Computed values

Crystal  Space group  Case  Functional  Remark  Average volume per atom [Å³ per atom]  observed
Ni₃In₂Sn₃  No. 166  -  HSE06  -  19.1  -
chalcopyrite magnesium germanium phosphide  -  -  PBEsol  -  21.9  -
1T-titanium disulfide  No. 164  +1% uniaxial strain along [0001]  GFN1-xTB (tight binding)  doubtful: it relaxed to a cell whose proportions differ from the given one's by over 8%  17.4  unstrained TiS2 (P-3m1): volume 19.14 Å³/atom (diffraction)
MgPd₂Ag  No. 225  -  EAM (force field)  -  17.0  -
Ru5Co7  P3m1  -  PBEsol  -  11.8  -
In₃Al₂N₂Sb₃  No. 160  -  PBEsol  -  23.8  -
VFe2Sn3  Cmmm  -  PET-OMat-S (machine-learned potential)  -  18.8  -
ZrS3  Cmcm  +1.5% uniaxial strain along [001]  GFN1-xTB (tight binding)  doubtful: it relaxed to a cell whose proportions differ from the given one's by over 8%  19.2  -